Simulation summary

As measured, YTc2 (P63/mmc) has a volume of 18.43 Å³/atom (diffraction). YTc2 [P63/mmc] was studied in DFT (r2SCAN), where its cell volume per atom equals 18 Å^3/atom.

Experimentally, NaEu(C2O4)(SO3)·3H2O (P-1) has a volume of 10.64 Å³/atom (100 K, diffraction). Within r2SCAN+rVV10, NaEu(C2O4)(SO3)·3H2O [P-1, No. 2] is found to have a cell volume per atom of 11 Å^3/atom.

Eu2 In1 Pd2 [C2/c, No. 15] was studied in DFT (r2SCAN), where its cell volume per atom equals 24 Å^3/atom.

Co7 Ni2 [P-31m, No. 162] was studied in DFT (r2SCAN), where its cell volume per atom equals 11 Å^3/atom.

ordered Rb0.5Li0.5LaO2 [Cmcm, No. 63] was studied in DFT (r2SCAN), where its cell volume per atom equals 17 Å^3/atom.

Within DFT (r2SCAN), TaRh3Zn2 [P4/mmm] is found to have a cell volume per atom of 14 Å^3/atom.

Within DFT (r2SCAN), C1 Ir1 V2 [P6_3/mmc, No. 194] is found to have a cell volume per atom of 11 Å^3/atom.

Al1 B2 Co2 [Cmmm, No. 65] was studied in DFT (r2SCAN), where its cell volume per atom equals 9 Å^3/atom.

Within r2SCAN+rVV10, Br1 Cl2 Cs1 Eu1 [P4/mbm, No. 127] is found to have a cell volume per atom of 35 Å^3/atom.

NpI3Br [Cmcm] was studied in r2SCAN+rVV10, where its cell volume per atom equals 43 Å^3/atom.

Within DFT (r2SCAN), Ba1 Ga2 In2 Mg1 [P-3m1, No. 164] is found to have a cell volume per atom of 26 Å^3/atom.

Mg2PdCu [P4/mmm] was studied in DFT (r2SCAN), where its cell volume per atom equals 16 Å^3/atom.

La8CoAu2 [C2/m] was studied in DFT (r2SCAN), where its cell volume per atom equals 30 Å^3/atom.

F8 Na2 Np1 Pb1 [Pmmm, No. 47] was studied in r2SCAN+U, where its cell volume per atom equals 15 Å^3/atom.

Within r2SCAN+rVV10, C16H11NOS [Cc, No. 9] is found to have a cell volume per atom of 10 Å^3/atom.

Within DFT (r2SCAN), Al15 Au3 Cu2 Y5 [I4mm, No. 107] is found to have a cell volume per atom of 19 Å^3/atom.

Cd2 Na3 O6 Os1 [C2/m, No. 12] was studied in DFT (r2SCAN), where its cell volume per atom equals 12 Å^3/atom.

B2 La1 Rh2 [I4/mmm, No. 139] was studied in DFT (r2SCAN), where its cell volume per atom equals 15 Å^3/atom.

Within DFT (r2SCAN), Cs1 F8 Os1 [P4/nmm, No. 129] is found to have a cell volume per atom of 16 Å^3/atom.

Within DFT (r2SCAN), Ce3 O10 Ra4 [I4/mmm, No. 139] is found to have a cell volume per atom of 19 Å^3/atom.

Within DFT (r2SCAN), In1 K3 O9 Pu2 [P-3m1, No. 164] is found to have a cell volume per atom of 15 Å^3/atom.

Within DFT (r2SCAN), Ni2 Pt2 Rh5 [C2/m, No. 12] is found to have a cell volume per atom of 14 Å^3/atom.

Within DFT (r2SCAN), Y2Ru3RhSi4 [P-4m2] is found to have a cell volume per atom of 16 Å^3/atom.

Au1 Mg3 Zn1 [Imma, No. 74] was studied in DFT (r2SCAN), where its cell volume per atom equals 20 Å^3/atom.

Within DFT (r2SCAN), F6 Sc1 Tl3 [Fm-3m, No. 225] is found to have a cell volume per atom of 20 Å^3/atom.

Ge1 Li1 O5 Sb1 [C2/c, No. 15] was studied in DFT (r2SCAN), where its cell volume per atom equals 12 Å^3/atom.

As1 Ba6 P2 [C2/m, No. 12] was studied in r2SCAN+rVV10, where its cell volume per atom equals 49 Å^3/atom.

Ba1 Cu1 Ge2 Zn1 [I-4m2, No. 119] was studied in DFT (r2SCAN), where its cell volume per atom equals 21 Å^3/atom.

Ba1 Co1 O8 P2 [R-3, No. 148] was studied in r2SCAN+U, where its cell volume per atom equals 12 Å^3/atom.

Within DFT (r2SCAN), LaGeSi [Immm] is found to have a cell volume per atom of 23 Å^3/atom.

Cu1 Ga4 Pd1 Y2 [Amm2, No. 38] was studied in DFT (r2SCAN), where its cell volume per atom equals 18 Å^3/atom.

La1 Rh9 Y2 [R-3m, No. 166] was studied in DFT (r2SCAN), where its cell volume per atom equals 17 Å^3/atom.